Simulation summary

formula, space group, case, method, remark, result, lab value
"Hf0.5Zr0.5O2:Sc (Pca2₁, 6.25% cation-site substitution, 1.56% of O sites vacant for charge balance)", -, "(001) film, in-plane biaxial strain +1%, a single quasi-random Hf15Zr15Sc2O63 configuration", LDA, not checked against measurements, a lattice parameter 5.239 Å; lattice parameter b 5.046 Å; c 4.991 Å, -
"polar orthorhombic (Pca21) ZrO2 with La on 6.25% of the cation sites, Ti on 3.12% of the cation sites and compensating vacancies on 1.56% of the O sites", -, "stress-free, one quasi-random Zr29La2TiO63 cell", r2SCAN, not checked against measurements, a lattice parameter 5.312 Å; lattice parameter b 5.094 Å; c 5.135 Å, -
O-doped wurtzite Al0.75Sc0.25N with O on 6.25% of anion sites and charge-compensating vacancies on 2.08% of cation sites, -, "(0001) film, in-plane biaxial strain -3%, a single quasi-random Al35Sc12N45O3 configuration", LDA, not checked against measurements, a lattice parameter 3.107 Å; c 5.093 Å, -
planar-constrained hexagonal h-AlN with 25% of the cations replaced by Sc, -, "zero stress, one Al36Sc12N48 special quasirandom structure (SQS)", r2SCAN, -, a lattice parameter 3.397 Å; c 4.255 Å, -
"HfO2:Gd (Pca2₁, 12.5% cation-site substitution, 3.12% of O sites vacant for charge balance)", -, "(001) film, in-plane biaxial strain -2%, a single quasi-random Hf28Gd4O62 configuration", PBEsol, not checked against measurements, a lattice parameter 5.145 Å; lattice parameter b 4.962 Å; c 5.186 Å, -
"hexagonal AlN (layered, sheets fixed flat) with an average B cation-site occupancy of 25% and the dopants limited to every second layer perpendicular to c", -, "Al36B12N48 periodic cell, no epitaxial constraint, relaxed lattice", PBEsol, not checked against measurements, a lattice parameter 3.264 Å; c 4.028 Å, -
KHg2, Imma, axes a < b < c, r2SCAN, -, unit-cell parameter a 5.221 Å; b 7.981 Å; lattice constant c 9.092 Å, "a = 5.16, b = 8.1, c = 8.77 Å (diffraction, on the paper's own axes)"
L10 TiGa, -, -, r2SCAN, -, unit-cell parameter a 2.795 Å; lattice constant c 3.9524 Å, -
"(Al, F) co-doped rutile TiO2 with 1 Al replacing Ti and 1 F replacing O in 8 formula units", -, "fully strained (110) epilayer on IrO2, lowest-energy configuration sampled, SG Cm, axes as in ideal rutile, a ≤ b", PBEsol, not checked against measurements, "unit cell parameter a 4.475 Å; b 4.475 Å; lattice constant c 3.154 Å; V_f.u. 31.58 Å³; maximum absolute deviation of the lattice angles α, β, γ from 90° 1.0 deg", -
rutile-structured TiO2 with 2 aluminum substituted for titanium and 1 missing oxygen atom per 16 formula units, -, "(101) epilayer commensurately strained on MoO2, most stable atomic arrangement identified, sp. gr. P1, crystallographic axes of ideal rutile", r2SCAN+rVV10, not checked against measurements; the rutile cell can't hold a distortion that may lower it; for one orientation of the dopants, "unit cell parameter a 4.622 Å; b 4.848 Å; lattice constant c 2.910 Å; V_f.u. 32.55 Å³; maximum absolute deviation of the lattice angles α, β, γ from 90° 3.0 deg", -
wurtzite-type GaN with calcium substituted on 16.7% and silicon on 16.7% of the cation sites, -, "zero stress, one Ga32Ca8Si8N48 special quasirandom structure (SQS)", r2SCAN, not checked against measurements, a lattice parameter 3.241 Å; c 5.217 Å, -
"GaN with dual cation substitution by Sr (8.33%) and Ti (8.33%) in the layered-hexagonal (h-BN-type) phase, layers held planar", -, "zero stress, one Ga40Sr4Ti4N48 special quasirandom structure (SQS)", r2SCAN+rVV10, not checked against measurements, a lattice parameter 3.399 Å; c 4.681 Å, -